First-principles data

AM05 run on cubic LiHfIrSn intermetallic (F4̄3m, cubic) (remark: without LO-TO splitting) finished: top optical phonon = 396 cm-1
DFT (PBEsol) run on CsTlCu2Cl4 (I222) (remark: doubtful) finished: mean electron mass = 1.16 m_e
WC run on cubic MgTlInZnF₆ (F4̄3m, cubic) (remark: doubtful: it includes the strain energy of another functional's geometry) finished: energy of mixing from MgTl2ZnF6 and MgIn2ZnF6 in the Fm-3m structure = -0.139 meV/atom
DFT (LDA) run on tetragonal Rb₂HfCl₄Br₂ (I4/m, tetragonal) finished: volume = 27.5 Å³/atom
DFT (LDA) run on Cs2NaRhF6 (Fm-3m), +1.5% biaxial strain in the (001) plane finished: volume = 15.6 Å³/atom
DFT (r2SCAN) run on Sr2PtI (P21/m) finished: volume = 33.0 Å³/atom
MACE-MPA-0 (machine-learned potential) run on cubic zirconium mononitride, -0.8% (111) biaxial strain finished: lowest optical phonon at the zone centre (negative if imaginary) = 419.4 cm⁻¹
HISS+SOC run on hexagonal NbCd₂ intermetallic (P6/mmm, hexagonal) (remark: without LO-TO splitting) finished: top optical phonon = 195 cm-1
DFT (r2SCAN) run on tetragonal Ca₂La₄Hf₂ON (I4/mmm, tetragonal) finished: energy of formation = -0.61 eV/atom
BEEF-vdW run on Fr3ScF6 (I4/m) finished: energy of formation = -3.38 eV/atom
DFT (r2SCAN) run on monoclinic CaGaAlSe₂S₂ (P2₁, monoclinic), +0.8% (010) biaxial strain finished: lowest optical phonon at the zone centre (negative if imaginary) = 36.19 cm⁻¹, mean electronic relative permittivity = 4.982, long-wavelength refractive index (mean over directions) = 2.232
DFT (r2SCAN) run on orthorhombic BAl₂N₃ (Cmc2₁, orthorhombic) finished: transverse speed of sound in a polycrystal = 7.056 km/s, elastic Debye temperature = 1130 K
B1WC run on tetragonal Ga₄NAs₂Sb (I4̄2m, tetragonal), 1 GPa finished: theoretical smallest direct gap = 1.296 eV
DFT (PBEsol) run on PdAu2Zn2 (R-3m) finished: volume = 15.1 Å³/atom
SG4 run on KCuC2 (P4/mmm) finished: energy of formation = 0.42 eV/atom
DFT (PBEsol) run on orthorhombic TiGeO₄ (Cmmm, orthorhombic) finished: volume = 9.9 Å³/atom
DFT (PBEsol) run on tetragonal Nb₄CuSn intermetallic (I422, tetragonal) finished: bulk modulus = 177 GPa
PET-OMAD-S (machine-learned potential) run on MnP-type vanadium monosulfide finished: lowest optical phonon at the zone centre (negative if imaginary) = 147.6 cm⁻¹
DFT (LDA) run on tetragonal cobalt disilicide (I4/mcm, tetragonal) (remark: without LO-TO splitting) finished: top optical phonon = 446 cm-1
DFT (PBEsol) run on PdCdF6 (R-3) finished: volume = 13.7 Å³/atom; vs lab value: volume = 13.40 Å³/atom (diffraction)
DFT (r2SCAN) run on hexagonal Ru₅Ir intermetallic (P6̄2m, hexagonal) (remark: doubtful) finished: density of states within about 0.2 eV of the Fermi level = 0.741 states/eV per atom
r2SCAN+D3(BJ) run on monoclinic magnesium zinc selenide MgZn₂Se₃ (Cm, monoclinic) finished: volume = 23.5 Å³/atom
optB86b-vdW run on CaTiNiAs2 (I-4m2) finished: density of states within about 0.2 eV of the Fermi level = 0.254 states/eV per atom
DFT (r2SCAN) run on orthorhombic rubidium potassium gold selenide RbKAu₂Se₂ (Amm2, orthorhombic) finished: highest zone-centre vibration of the computed cell = 230.2 cm⁻¹
LAK run on trigonal yttrium scandium aluminum nitride YScAlN₃ (P3m1, trigonal), uniaxial [0001] strain of +1% finished: mean electron mass = 0.34 m_e
SOGGA run on monoclinic Pd₂Ag₃ intermetallic (C2/m, monoclinic) finished: density of states within about 0.2 eV of the Fermi level = 0.312 states/eV per atom
HISS run on trigonal ZnGa₂GeO₆ (P3̄m1, trigonal) finished: theoretical smallest direct gap = 2.123 eV
PET-OMat-S (machine-learned potential) run on tetragonal Ta₃W₂Ti intermetallic (P4/mmm, tetragonal) finished: lowest optical phonon at the zone centre (negative if imaginary) = 60.82 cm⁻¹
DFT (PBEsol) run on BaCaAs2 (P-6m2), +2% uniaxial strain along [1-100] finished: volume = 30.7 Å³/atom
MACE-MPA-0 (machine-learned potential) run on orthorhombic Zr₂NbCo₂ intermetallic (Immm, orthorhombic), biaxially strained by +3.6% in the (001) plane, cell otherwise fixed (remark: without LO-TO splitting) finished: top optical phonon = 193 cm-1
rSCAN run on D022 MoNi₃ finished: volume = 11.5 Å³/atom; vs lab value: MoNi3 (Pmmn): volume = 11.90 Å³/atom (diffraction)
DFT (PBEsol) run on monoclinic GaAl₃N₂P₂ (Pm, monoclinic), uniaxial [001] strain of +3% finished: energy relative to the unstrained cell = 6.660 meV/atom, uniaxial stress, positive in tension = 4.918 GPa